compound & symmetry & method & result & experiment \\
\hline
rhombohedral GaS (gallium(II) sulfide) & R-3m, #166 & Boltzmann equation in r²SCAN+rVV10 & off-diagonal share of the lattice thermal conductivity at 300 K from r2SCAN Boltzmann transport 0.23 %; κ_L anisotropy (max/min) at 300 K from the r²SCAN phonon BTE 12.25; lowest directional κ_L at 300 K (r2SCAN, phonon BTE) 2.70 W/(m·K); mean phonon Γ/ω at 300 K (r2SCAN BTE) 0.53 %; average lattice thermal conductivity at 300 K (r2SCAN+rVV10) 22.9 W/(m·K) & GaS (P63/mmc): thermal conductivity 10 W/(m K) (single crystal, in the basal plane, 295 K, steady-state heat flow) \\
HgTe6 & C2 & Boltzmann equation in r²SCAN+rVV10 & off-diagonal share of the lattice thermal conductivity at 300 K from r2SCAN Boltzmann transport 27.67 %; κ_L anisotropy (max/min) at 300 K from the r²SCAN phonon BTE 1.39; lowest directional κ_L at 300 K (r2SCAN, phonon BTE) 0.48 W/(m·K); mean phonon Γ/ω at 300 K (r2SCAN BTE) 3.59 %; direction-averaged lattice contribution to the thermal conductivity at 300 K from Boltzmann transport theory at the r2SCAN level 0.57 W/(m·K) & - \\
monoclinic In3AsSe3 & Cm, #8 & Boltzmann equation in r²SCAN+rVV10 & off-diagonal share of the lattice thermal conductivity at 300 K from r2SCAN Boltzmann transport 2.99 %; κ_L anisotropy (max/min) at 300 K from the r²SCAN phonon BTE 2.35; lowest directional κ_L at 300 K (r2SCAN, phonon BTE) 1.47 W/(m·K); mean phonon Γ/ω at 300 K (r2SCAN BTE) 1.90 %; average lattice thermal conductivity at 300 K (r2SCAN+rVV10) 2.3 W/(m·K) & - \\
trigonal Tl2MgNiAl10F36 & P3m1, #156 & Boltzmann equation in r²SCAN & off-diagonal share of the lattice thermal conductivity at 300 K from r2SCAN Boltzmann transport 35.05 %; mean fractional phonon linewidth ⟨Γ/ω⟩ at T = 300 K from r²SCAN 2.2 % & - \\
Li2BeSiO4 & C2221 & Boltzmann equation in r²SCAN & off-diagonal share of the lattice thermal conductivity at 300 K from r2SCAN Boltzmann transport 4.43 %; κ_L anisotropy (max/min) at 300 K from the r²SCAN phonon BTE 1.36; lowest directional κ_L at 300 K (r2SCAN, phonon BTE) 12.60 W/(m·K); mean phonon Γ/ω at 300 K (r2SCAN BTE) 1.82 %; lattice thermal conductivity (κ_xx + κ_yy + κ_zz)/3 at 300 K in r2SCAN 14.4 W/(m·K) & - \\
GaSb (gallium antimonide) & - & Boltzmann equation in r²SCAN+rVV10 & off-diagonal share of the lattice thermal conductivity at 300 K from r2SCAN Boltzmann transport 0.00 %; κ_L anisotropy (max/min) at 300 K from the r²SCAN phonon BTE 1.00; lowest directional κ_L at 300 K (r2SCAN, phonon BTE) 37.93 W/(m·K); mean phonon Γ/ω at 300 K (r2SCAN BTE) 0.50 %; average lattice thermal conductivity at 300 K (r2SCAN+rVV10) 37.93 W/(m·K) & thermal conductivity 36 W/(m K) (1.5e+17 carriers per cm³, 300 K, p-type) \\
orthorhombic ordered Hg0.25Zn0.75Se & Pmn21, #31 & Boltzmann equation in r²SCAN+rVV10 & off-diagonal share of the lattice thermal conductivity at 300 K from r2SCAN Boltzmann transport 5.61 %; κ_L anisotropy (max/min) at 300 K from the r²SCAN phonon BTE 1.25; lowest directional κ_L at 300 K (r2SCAN, phonon BTE) 2.27 W/(m·K); mean phonon Γ/ω at 300 K (r2SCAN BTE) 2.43 %; average lattice thermal conductivity at 300 K (r2SCAN+rVV10) 2.6 W/(m·K) & - \\
orthorhombic Zr2Co2SnTe & Pmc21, #26 & Boltzmann equation in r²SCAN+rVV10 & off-diagonal share of the lattice thermal conductivity at 300 K from r2SCAN Boltzmann transport 3.89 %; mean phonon Γ/ω at 300 K (r2SCAN BTE) 1.08 % & - \\
trigonal Mg3Zn3Mn2Mo7ON14 & P3m1, #156 & Boltzmann equation in r²SCAN & off-diagonal share of the lattice thermal conductivity at 300 K from r2SCAN Boltzmann transport 1.88 %; mean phonon Γ/ω at 300 K (r2SCAN BTE) 0.95 % & - \\
tetragonal Al2SnTe & I-42d, #122 & Boltzmann equation in r²SCAN+rVV10 & off-diagonal share of the lattice thermal conductivity at 300 K from r2SCAN Boltzmann transport 0.84 %; κ_L anisotropy (max/min) at 300 K from the r²SCAN phonon BTE 1.16; lowest directional κ_L at 300 K (r2SCAN, phonon BTE) 16.67 W/(m·K); mean phonon Γ/ω at 300 K (r2SCAN BTE) 0.69 %; average lattice thermal conductivity at 300 K (r2SCAN+rVV10) 18.4 W/(m·K) & - \\
tetragonal MgGa2SiN4 & I-42m, #121 & Boltzmann equation in r²SCAN & off-diagonal share of the lattice thermal conductivity at 300 K from r2SCAN Boltzmann transport 0.16 %; κ_L anisotropy (max/min) at 300 K from the r²SCAN phonon BTE 1.10; lowest directional κ_L at 300 K (r2SCAN, phonon BTE) 80.96 W/(m·K); mean phonon Γ/ω at 300 K (r2SCAN BTE) 0.37 %; direction-averaged lattice contribution to the thermal conductivity at 300 K from Boltzmann transport theory at the r2SCAN level 86.31 W/(m·K); direction-averaged κ_L (r2SCAN, 300 K, 20 nm grains) 11.4 W/(m·K) & - \\
tetragonal Al2CTe & I-42d, #122 & Boltzmann equation in r²SCAN & off-diagonal share of the lattice thermal conductivity at 300 K from r2SCAN Boltzmann transport 0.81 %; κ_L anisotropy (max/min) at 300 K from the r²SCAN phonon BTE 1.16; lowest directional κ_L at 300 K (r2SCAN, phonon BTE) 19.51 W/(m·K); mean phonon Γ/ω at 300 K (r2SCAN BTE) 0.49 %; lattice thermal conductivity (κ_xx + κ_yy + κ_zz)/3 at 300 K in r2SCAN 20.6 W/(m·K) & - \\
tetragonal ordered Hf0.75Zr0.25O2 & I-42m, #121 & Boltzmann equation in r²SCAN & off-diagonal share of the lattice thermal conductivity at 300 K from r2SCAN Boltzmann transport 26.00 %; κ_L anisotropy (max/min) at 300 K from the r²SCAN phonon BTE 1.14; lowest directional κ_L at 300 K (r2SCAN, phonon BTE) 2.87 W/(m·K); mean phonon Γ/ω at 300 K (r2SCAN BTE) 7.30 %; direction-averaged lattice contribution to the thermal conductivity at 300 K from Boltzmann transport theory at the r2SCAN level 3.13 W/(m·K) & - \\
monoclinic Mg3TeSe2 & Cc, #9 & Boltzmann equation in r²SCAN+rVV10 & off-diagonal share of the lattice thermal conductivity at 300 K from r2SCAN Boltzmann transport 1.19 %; κ_L anisotropy (max/min) at 300 K from the r²SCAN phonon BTE 1.18; lowest directional κ_L at 300 K (r2SCAN, phonon BTE) 8.70 W/(m·K); mean phonon Γ/ω at 300 K (r2SCAN BTE) 0.71 %; direction-averaged lattice contribution to the thermal conductivity at 300 K from Boltzmann transport theory at the r2SCAN level 9.65 W/(m·K); mean phonon thermal conductivity κ_ph at 300 K and 20 nm grain size calculated using r2SCAN with van der Waals corrections 2.4 W/(m·K) & - \\
orthorhombic InAlO3 & Pnma, #62 & Boltzmann equation in r²SCAN & off-diagonal share of the lattice thermal conductivity at 300 K from r2SCAN Boltzmann transport 2.25 %; κ_L anisotropy (max/min) at 300 K from the r²SCAN phonon BTE 2.07; lowest directional κ_L at 300 K (r2SCAN) 10.3 W/(m·K); mean phonon Γ/ω at 300 K (r2SCAN BTE) 1.23 %; direction-averaged lattice contribution to the thermal conductivity at 300 K from Boltzmann transport theory at the r2SCAN level 14.71 W/(m·K) & - \\
In2GaAlSiTe4 & P1 & Boltzmann equation in r²SCAN+rVV10 & off-diagonal share of the lattice thermal conductivity at 300 K from r2SCAN Boltzmann transport 1.00 %; κ_L anisotropy (max/min) at 300 K from the r²SCAN phonon BTE 1.16; lowest directional κ_L at 300 K (r2SCAN, phonon BTE) 3.72 W/(m·K); mean phonon Γ/ω at 300 K (r2SCAN BTE) 0.80 %; direction-averaged lattice contribution to the thermal conductivity at 300 K from Boltzmann transport theory at the r2SCAN level 4.07 W/(m·K) & - \\